First-principles data

TM gives the trigonal PtSrTeO₆(112̄0) surface (P312) (7.9 Å slab) (remark: doubtful: it includes the strain energy of another functional's geometry) a γ_surf of 1.6 J/m². rVV10 gives a 2D sheet of monoclinic AsP (P2₁/m) (2L) a calculated energy gap of 0.9 eV. Experiment gives bulk AsP (alloy, Cmce) a band gap of 0.23 eV (FTIR absorption).